Within rVV10, PdSe2 (space group P21/c) is found to have a lattice parameter a of 4.256 Å, a b-axis lattice constant of 5.906 Å, a unit cell dimension c of 6.042 Å, a calculated density of 6.423 g cm⁻³, a mean NN distance of 2.476 Å and a conventional unit-cell parameter β of 115.8 deg. As measured, PdSe2 (distorted pyrite-type orthorhombic, Pbca) has a density of 6.77 g/cm³. HfZrCu$_2$Ga$_2$ (space group P$\bar{6}$m2) (P-6m2 order with 50% unlike pairs) was studied in r2SCAN, where its lattice parameter a equals 4.195 Å, its unit cell dimension c equals 12.78 Å, its calculated density equals 9.146 g cm⁻³ and its mean NN distance equals 2.571 Å. InCrO2 (space group C2/m) (+1.5% biaxial strain in the (010) plane) was studied in r2SCAN, where its lattice parameter a equals 5.227 Å, its b-axis lattice constant equals 2.979 Å, its unit cell dimension c equals 6.857 Å, its calculated density equals 6.386 g cm⁻³, its mean NN distance equals 2.079 Å and its shortest center-to-vertex distance in the In coordination polyhedron equals 2.292 Å. Within PBEsol, orthorhombic MnCoSi (space group Pnma) (+1% biaxial strain in the (001) plane) is found to have a lattice parameter a of 5.674 Å, a b-axis lattice constant of 3.650 Å, a unit cell dimension c of 6.754 Å, a calculated density of 6.740 g cm⁻³, a mean NN distance of 2.315 Å and a shortest center-to-vertex distance in the Si coordination polyhedron of 2.235 Å. Experiment gives MnCoSi (Pnma) a = 5.857, b = 3.688, c = 6.856 Å (diffraction, on the paper's own axes). Ca$_2$CdAuZn$_4$ (space group Pm) was studied in r2SCAN, where its lattice parameter a equals 4.624 Å, its b-axis lattice constant equals 6.762 Å, its unit cell dimension c equals 5.643 Å, its calculated density equals 6.714 g cm⁻³, its mean NN distance equals 2.727 Å and its conventional unit-cell parameter β equals 114.1 deg. InSnSb (space group Cm) was studied in PBEsol, where its lattice parameter a equals 6.612 Å, its b-axis lattice constant equals 5.900 Å, its unit cell dimension c equals 8.542 Å, its calculated density equals 7.288 g cm⁻³, its mean NN distance equals 3.002 Å and its conventional unit-cell parameter β equals 103.7 deg. Within r2SCAN, Zr6GaP2 (space group P-62m) (+1.5% biaxial strain in the (0001) plane) is found to have a lattice parameter a of 7.370 Å, a unit cell dimension c of 3.768 Å, a calculated density of 6.362 g cm⁻³, a mean NN distance of 2.779 Å, a shortest center-to-vertex distance in the Ga coordination polyhedron of 2.683 Å and a maximum distance from Ga to its first-shell neighbors of 3.046 Å. Within r2SCAN+rVV10, h-boron nitride (space group P6$_3$/mmc) is found to have a lattice parameter a of 2.501 Å, a unit cell dimension c of 6.531 Å, a calculated density of 2.329 g cm⁻³, a mean NN distance of 1.444 Å, a shortest center-to-vertex distance in the B coordination polyhedron of 1.444 Å and a maximum distance from B to its first-shell neighbors of 1.444 Å. Measurements on it find a = 2.504, c = 6.66 Å (hexagonal (h-BN)) and a density of 2.2 g/cm³ (hexagonal). Within HSE06, Mg2Cd3S3Se2 (space group Imm2) (+1% uniaxial strain along [001]) is found to have a lattice parameter a of 4.163 Å, a b-axis lattice constant of 4.171 Å, a unit cell dimension c of 29.61 Å, a calculated density of 4.134 g cm⁻³, a mean NN distance of 2.531 Å and a shortest center-to-vertex distance in the Cd coordination polyhedron of 2.556 Å. Pb2ZnO2Cl2 (space group C2/m) (-1.5% biaxial strain in the (001) plane) was studied in r2SCAN+rVV10, where its lattice parameter a equals 11.32 Å, its b-axis lattice constant equals 3.733 Å, its unit cell dimension c equals 7.554 Å, its calculated density equals 7.087 g cm⁻³, its mean NN distance equals 2.241 Å and its shortest center-to-vertex distance in the Cl coordination polyhedron equals 2.691 Å. Ag₆Al₆MoTi₂W (space group Fmmm, no. 69) (-1.2% uniaxial strain along [010]) was studied in PBEsol, where its lattice parameter a equals 7.978 Å, its b-axis lattice constant equals 8.113 Å, its unit cell dimension c equals 15.67 Å, its calculated density equals 7.760 g cm⁻³, its mean NN distance equals 2.750 Å and its shortest center-to-vertex distance in the Al coordination polyhedron equals 2.711 Å. Within r2SCAN, NaCuZrS$_3$ (space group Cmcm) is found to have a lattice parameter a of 3.703 Å, a b-axis lattice constant of 12.93 Å, a unit cell dimension c of 9.779 Å, a calculated density of 3.886 g cm⁻³ and a mean NN distance of 2.435 Å. As measured, it has a = 3.688, b = 12.838, c = 9.726 Å (single crystal, single-crystal X-ray diffraction, on the paper's own axes).